First-principles data

TiNbN2 (P4/mmm), under +4.5% shear between [110] and [001] by rSCAN -> near-Fermi-level density of states (DOS, window half-width ≈ 0.2 eV) 0.452 states/eV per atom, Fermi-surface average of vF 7.769 10⁵ m/s
eta-Fe2C, moments aligned ferromagnetically by DFT (PBEsol) -> near-Fermi-level density of states (DOS, window half-width ≈ 0.2 eV) 0.817 states/eV per atom, spin polarization around the Fermi energy -51.14 %, largest local spin magnetic moment μ_spin 1.541 μB
Fe5Co6Pt2Cu (P4mm) by optB88-vdW -> near-Fermi-level density of states (DOS, window half-width ≈ 0.4 eV) 0.865 states/eV per atom, spin polarization around the Fermi energy -49.93 %, largest local spin magnetic moment μ_spin 2.658 μB
Pb4C3Ge (P3m1) by DFT-LDA (remark: doubtful: it includes the strain energy of another functional's geometry) -> formation energy per atom 1.32 eV atom⁻¹
Ga4NSb3 (Amm2) by DFT-LDA -> ρ_calc 5.956 g cm⁻³, average nearest-neighbor distance ⟨dNN⟩ 2.282 Å, lattice parameter a 4.003 Å, lattice parameter b 8.140 Å, lattice parameter c 11.26 Å
PdGeO2 (R-3m), +1.2% biaxial strain in the (0001) plane by DFT (PBEsol) -> near-Fermi-level density of states (DOS, window half-width ≈ 0.2 eV) 0.604 states/eV per atom, Fermi-surface average of vF 2.621 10⁵ m/s, strain energy per atom 1.559 meV/atom, mean in-plane normal stress in the tension-positive convention 2.129 GPa
10H-ZnS, uniaxially strained by -1.5% along [11-20], zero transverse strain by DFT-LDA -> me* 0.16 m0 [expt.: unstrained ZnS (phase not stated): electron mass 0.28 m_e (at Γ)]
MgZnCl4, sheet by HSE06 hybrid DFT -> theoretical lowest direct bandgap 6.531 eV
InSbS2 (P-6m2) by PET-MAD-S 1.6 (machine-learned potential) -> cell volume per atom 26.1 Å^3/atom
CuCrS2 (R-3m) by DFT (PBEsol) -> ρ_calc 4.239 g cm⁻³, average nearest-neighbor distance ⟨dNN⟩ 2.183 Å, lattice parameter a 3.467 Å, lattice parameter c 20.29 Å, avg. NN distance at the Cu site (2 neighbors) 2.123 Å [expt.: a = 3.482, c = 18.686 Å (rhombohedral)]
Cd2Hg2S3Se (R3m) by MACE-MPA-0 (machine-learned potential) -> lowest optical phonon frequency at Γ (imaginary shown as negative) 20.71 cm^-1
HfTiO4 (I-4m2) by GW (G0W0@PBE) -> theoretical lowest direct bandgap 4.350 eV
Fe5Co3PtNi (Amm2) by PET-OMat-S (machine-learned potential) -> lowest optical phonon frequency at Γ (imaginary shown as negative) 96.03 cm^-1
FePtB2 (Amm2) by DFT (PBEsol) -> near-Fermi-level density of states (DOS, window half-width ≈ 0.2 eV) 0.431 states/eV per atom, Fermi-surface average of vF 3.301 10⁵ m/s, spin polarization around the Fermi energy -14.65 %, largest local spin magnetic moment μ_spin 1.190 μB
Nb6PtPd (P4/mmm), +1% biaxial strain in the (110) plane by r²SCAN+rVV10 -> near-Fermi-level density of states (DOS, window half-width ≈ 0.2 eV) 0.974 states/eV per atom
ZrSi7C8 (P3m1) by DFT (PBEsol) (remark: doubtful: it includes the strain energy of another functional's geometry) -> formation energy per atom -0.15 eV atom⁻¹
Mg3Cd4SeTe6 (Cm), +2% biaxial strain in the (001) plane, other dimensions held by PBEsol+D3 -> strain energy per atom 7.668 meV/atom, mean in-plane normal stress in the tension-positive convention 1.843 GPa
BaCuIrAs2 (I-4m2) by DFT (PBEsol) -> formation energy per atom -0.51 eV atom⁻¹
In3Al5N8 (P3m1) by PBE+D3 -> theoretical band gap 0.56 eV
MgInCH (P4/mmm) by DFT (PBE) -> cell volume per atom 12.9 Å^3/atom
Ta3Ti2WN6 (P3), under biaxial strain of +2.4% in the (0001) plane, other dimensions fixed by DFT (PBE) -> average nearest-neighbor distance ⟨dNN⟩ 2.084 Å, smallest first-neighbour distance of tantalum 2.175 Å, first-shell Ta bond distance (max.) 2.201 Å
AlGa3O6 (R3), under biaxial strain of +2% in the (0001) plane, other dimensions fixed by PET-OMAD-S (machine-learned potential) -> strain energy per atom 12.48 meV/atom, mean in-plane normal stress in the tension-positive convention 10.09 GPa
MoOS (F-43m), +5.4% shear strain between [001] and [110] by PET-OMat-S (machine-learned potential) -> lowest optical phonon frequency at Γ (imaginary shown as negative) 289.6 cm^-1
In5P3As2 (I-4m2) by GFN1-xTB (tight binding) (remark: without LO-TO splitting) -> highest-frequency Γ mode without LO–TO splitting 349 cm^-1
CdCl2 (Ibam) by PBE+D3(BJ) -> reciprocal of the direction-averaged inverse hole effective mass 1.171 m0
wurtzite GaP by DFT (PBE) -> ρ_calc 4.004 g cm⁻³, average nearest-neighbor distance ⟨dNN⟩ 2.382 Å, lattice parameter a 3.883 Å, lattice parameter c 6.397 Å, avg. NN distance at the Ga site (4 neighbors) 2.385 Å [expt.: GaP (F-43m): density 4.13 g/cm³ (theoretical density); GaP (P63mc): a = 3.839, c = 6.34 Å (nanostructure, powder X-ray diffraction)]
TaRu (P4/mmm), started as P4/mmm by rev-vdW-DF2 -> near-Fermi-level density of states (DOS, window half-width ≈ 0.2 eV) 0.991 states/eV per atom, Fermi-surface average of vF 4.906 10⁵ m/s
CdZn2S3 (R3), -2% biaxial strain in the (0001) plane by DFT (PBE) -> cell volume per atom 21.5 Å^3/atom
NaBiSn2O6 (P4mm), at 1.5 GPa by GLLB-SC -> me* 0.34 m0
SiGe (P63/mmc) by DFT-LDA -> near-Fermi-level density of states (DOS, window half-width ≈ 0.2 eV) 0.365 states/eV per atom
AuSbTe2 (P3m1) by DFT-LDA -> cell volume per atom 33.9 Å^3/atom
Li6MoO6 (R-3) by PET-MAD-S 1.6 (machine-learned potential) -> G_VRH 51.28 GPa, Hill-averaged Young's modulus 130.2 GPa, elastic modulus C11 150.8 GPa, elastic modulus C12 70.58 GPa, elastic modulus C13 60.75 GPa, elastic modulus C33 161.1 GPa